With PBEsol, we obtain for Al3BN3P [P3m1] a volume of 10.9 Å³/atom.
With PBEsol, we obtain for monoclinic Y₄S₄TeSe [C2/m] a mean electronic relative permittivity of 6.885 and a long-wavelength refractive index (mean over directions) of 2.624.
With HSE06, we obtain for rhombohedral Hg₂Zn₂S₃Se [R3m] a theoretical smallest direct gap of 1.173 eV and a hole mass (harmonic mean over directions) of 0.293 m_e.
With r²SCAN, we obtain for orthorhombic Cs₂SnP₂ [Ibam] a hole mass (harmonic mean over directions) of 1.111 m_e.
With optPBE-vdW, we obtain for monoclinic Na₂YScS₄ [P2/m] a bulk modulus of 51 GPa.
With GW (G₀W₀@HSE06), we obtain for tetragonal Rb₅LiSOTe [P4mm] a theoretical smallest direct gap of 3.142 eV.
With PBEsol, we obtain for orthorhombic CaLaAuNi [Amm2] a density of states within about 0.2 eV of the Fermi level of 0.705 states/eV per atom and a mean Fermi velocity of 3.911 10⁵ m/s.
Calculations on tetragonal VCuAl₂ [P4/mmm] (fixed VPtAl₂ cell) with r2SCAN+SOC yield a density of states within about 0.2 eV of the Fermi level of 0.385 states/eV per atom and a mean Fermi velocity of 3.983 10⁵ m/s.
With HSE06, we obtain for In2Al [C2/m] a theoretical band gap of 0.00 eV.
Calculations on HfNbN2 [P-6m2] (3 + 3 superlattice) with r²SCAN yield a theoretical band gap of 0.00 eV.
With BEEF-vdW, we obtain for Sc2Te [I4/mmm] (-3% biaxial strain in the (001) plane) a theoretical band gap of 0.00 eV.
Calculations on Sr2ScO3Cl [P4/nmm] (+1.5% uniaxial strain along [110]) with PBEsol yield a lowest optical phonon at the zone centre (negative if imaginary) of 27.36 cm⁻¹, a mean electronic relative permittivity of 3.907 and a long-wavelength refractive index (mean over directions) of 1.977.
Calculations on tetragonal Ag₂MgGeTe₄ [I4̄] with PBEsol yield a shear modulus (Hill average) of 13.61 GPa, a Young's modulus (Hill average) of 37.05 GPa, an elastic constant C11 of 55.93 GPa, an elastic constant C12 of 38.67 GPa and an elastic constant C13 of 39.10 GPa.
With PBEsol, we obtain for Pb3SnSeTe3 [P4/mmm] (+3% biaxial strain in the (001) plane) a volume of 33.5 Å³/atom.
With HISS, we obtain for rhombohedral Ba₂OsBiO₆ [R3̄] (under an applied pressure of 3 GPa) (remark: not the ground state) a theoretical band gap of 2.70 eV.
Calculations on orthorhombic TaVCN [Imm2] with r²SCAN yield a density of states within about 0.2 eV of the Fermi level of 0.705 states/eV per atom, a mean Fermi velocity of 2.450 10⁵ m/s, a Drude plasma energy (mean over directions) of 3.852 eV and a resistivity times mean free path, ρλ (mean over directions) of 9.883 10⁻¹⁶ Ω m².
Calculations on rhombohedral Ir₂O₃ [R3̄c] with PBEsol yield a hole mass (harmonic mean over directions) of 3.679 m_e, a shear modulus (Hill average) of 93.58 GPa, a Young's modulus (Hill average) of 251.8 GPa, an elastic constant C11 of 392.8 GPa and an elastic constant C12 of 248.9 GPa.
Calculations on orthorhombic Ca₂PSb₂ [Immm] with optB86b-vdW yield a volume of 25.8 Å³/atom.
With PET-MAD-S 1.6 (machine-learned potential), we obtain for monoclinic Sn₂Ge₃S₂Te₃ [Cm] a volume of 27.3 Å³/atom.
Calculations on monoclinic SiP [C2/m] with HSE06+D3(BJ) (remark: without LO-TO splitting) yield a top optical phonon of 574 cm-1. Experiment gives SiP (Cmc21) a highest zone-centre phonon of 554 cm⁻¹ (polarised Raman).
Calculations on cubic AgCr₄NiS₈ [F4̄3m] (fixed AgCr₄NiSe₈ cell) with r²SCAN (remark: doubtful: the run may have ended in a false, metastable or unconverged electronic or spin state) yield a net moment of 0.96 μB/atom.
With r²SCAN, we obtain for Co2NiGe2 [R3m] (+0.8% uniaxial strain along [11-20]) a lattice constant a of 3.873 Å, a lattice constant c of 13.52 Å, a density of 9.071 g/cm³, a mean distance to the nearest neighbour of 2.348 Å, a shortest distance from Ni to its first shell of neighbours of 2.354 Å and a longest distance from Ni to its first shell of neighbours of 2.987 Å.
With MS-PBEl, we obtain for cubic V₆PtCd [Pm3̄] a volume of 14.2 Å³/atom.
With PBEsol, we obtain for tetragonal BaCaBiF [P4/nmm] a volume of 29.5 Å³/atom.